Simulation summary

Crystal & Symmetry & Functional & Remark & Result & lab value \\
\hline
SnZrS$_4$ & No. 164 & r2SCAN meta-GGA & doubtful: it includes the strain energy of another functional's geometry & ΔH$_f$ -1.18 eV per atom & - \\
Tl$_2$Pt & No. 140 & PET-OMat-S (machine-learned potential) & - & atomic volume 23.5 Å³/atom & volume = 21.58 Å³/atom (diffraction) \\